Simulation summary

TiNiGeSi [Pmn21]; DFT (LDA) (remark: doubtful: it includes the strain energy of another functional's geometry); E_form -0.49 eV/atom
Be2SnSiP4 [I-4], (100) surface, 5.2 Å film; DFT-r2SCAN; ionisation energy 4.97 eV
NaNpCO5 [Pmn21], neutral O vacancy (V_O) (site 3 of 4), calculated in a cell of 32 atoms; DFT-PBEsol; greatest distance moved by any host atom 0.293 Å
MnHgSe2 [R-3m], (11-20) facet, 6.7 Å thin film; DFT-r2SCAN; surface energy σ 0.46 J/m²
Sn2BN [P21/m]; MS0; mean density of states in a window of roughly ±0.4 eV centred on E_F 0.297 states/eV per atom
Cu4Cd2Si2Te3Se5 [Cm]; DFT-PBEsol; volume per atom 24.2 A^3/atom
ScZr3Ru4 [R-3m], (10-10) facet, 3.9 Å thin film; DFT-r2SCAN; mean density of states in a window of roughly ±0.2 eV centred on E_F 0.967 states/eV per atom
Ti5Nb5Si6 [Amm2]; DFT-HSE06; mean density of states in a window of roughly ±0.4 eV centred on E_F 0.534 states/eV per atom
MgHg3S3Se [R3m]; HISS+SOC; calculated band gap 0.70 eV
LaIr2Zn2B [P4/mmm], neutral La vacancy (V_La), calculated in a cell of 24 atoms; DFT-r2SCAN; mean density of states in a window of roughly ±0.4 eV centred on E_F 0.341 states/eV per atom
Bi3InTe6 [Cm], Zr-for-Bi substitution (Zr_Bi) (site 3 of 3), on 1 of 9 sublattice sites; rVV10 (remark: doubtful); substitution energy E_sub -0.98 eV
Mg3Pb4S7 [R-3m]; DFT-PBEsol; mean density of states in a window of roughly ±0.4 eV centred on E_F 0.044 states/eV per atom
As2Se3 [P-3m1]; PET-MAD-S 1.6+D3(BJ) (machine-learned potential); volume per atom 23.2 A^3/atom; vs measured: As2Se3 (P21/c): volume = 25.62 Å³/atom (diffraction)
PrCoGe [P4/nmm], neutral Pr vacancy (V_Pr), calculated in a cell of 24 atoms; PBEsol+DMFT; largest screened d-shell local moment in the paramagnetic phase 0.312 μ_B; largest instantaneous d-shell magnetic moment 1.453 μ_B
MnFe3 [P63/mmc], (0001) surface, 3.9 Å film; DFT-r2SCAN; average nearest-neighbor distance ⟨d_NN⟩ 2.465 Å; film thickness (nucleus to nucleus) 2.880 Å; minimum nearest-neighbour distance 2.383 Å
Zr2AlC [R-3m], (11-20) facet, 9.9 Å thin film; TASK; calculated band gap 0.00 eV
cubic perovskite CsCaH3; DFT-HSE06; hole conductivity effective mass (directional harmonic mean) 0.927 m_e; modulus of rigidity (Hill average) 20.13 GPa; polycrystalline Young's modulus (Hill) 47.39 GPa; C11 50.61 GPa; C12 11.40 GPa; C44 20.48 GPa
YbGa [Pm-3m], (110) facet, 5.0 Å thin film; DFT-r2SCAN (remark: doubtful: two programs disagree under PBEsol); mean density of states in a window of roughly ±0.2 eV centred on E_F 0.694 states/eV per atom
Hf5CuZn4 [P4/mmm]; DFT-PBEsol; E_form -0.19 eV/atom
Pd9AgSn2 [P4/mmm], Co substituting for Pd (site 2 of 4), 1 in 18; MACE-MPA-0 (machine-learned potential); substitution energy E_sub 1.10 eV
Mg2IrZn2 [C2/c], (100) facet, 9.1 Å thin film; DFT-HSE06; workfunction 2.59 eV
BaTiS4 [C2/c], (110) surface, 12.7 Å film; DFT-PBEsol; E_vac − E_CBM 3.53 eV
In3AlN4 [Pmn21], neutral N vacancy (site 2 of 4), 32-atom cell, from the pure elements; DFT-HSE06 (remark: doubtful: it includes the strain energy of another functional's geometry); energy of formation 2.67 eV
Y2IrNiAl [Imm2], neutral Ni vacancy (V_Ni), 30-site supercell, all Δμ = 0 relative to the elemental phases; BEEF-vdW (remark: doubtful: it includes the strain energy of another functional's geometry); energy of formation 1.72 eV
CoSi [Pnma], (100) facet, 7.9 Å thin film; r2SCAN+rVV10; surface energy σ 3.06 J/m²
InGa3Se3S [Pm], two-dimensional (2D) nanosheet, 2-layer-thick film; HSE06+D3 (remark: doubtful); E_vac − E_CBM 3.85 eV
Ag3Zn3Al [P63/m], neutral Al-on-Zn antisite, 28-atom cell; HISS; mean density of states in a window of roughly ±0.4 eV centred on E_F 0.206 states/eV per atom
AgInP2Se6 [P-31c], sheet, 1 layer; HSE06+D3; average nearest-neighbor distance ⟨d_NN⟩ 2.314 Å; vertical height h between the lowest and highest atoms 3.529 Å; unit cell dimension a 6.504 Å
SrCuSn2 [Cmcm], (001) facet, 9.0 Å thin film; SOGGA (remark: doubtful: it includes the strain energy of another functional's geometry); surface energy σ 0.82 J/m²
Heusler FeCo2Ge [Fm-3m], Mn-for-Ge substitution (Mn_Ge), on 1 of 8 sublattice sites; DFT-r2SCAN; unit cell dimension a 5.702 Å; average nearest-neighbor distance at the 8-coordinate dopant site 2.478 Å; per-atom volume change ΔV/V_0 -0.095 %
MoAl5 [P6322], In substituting for Mo, 1 in 8; DFT-PBEsol; mean density of states in a window of roughly ±0.4 eV centred on E_F 0.294 states/eV per atom
K2PdF4 [P4/mmm], neutral Pd vacancy (V_Pd), calculated in a cell of 28 atoms; optPBE-vdW (remark: doubtful: the moment doesn't fit the electron count, so bands are partly filled on this k-mesh); total magnetic moment per cell 0.694 μ_B; largest atomic spin magnetic moment 0.155 μ_B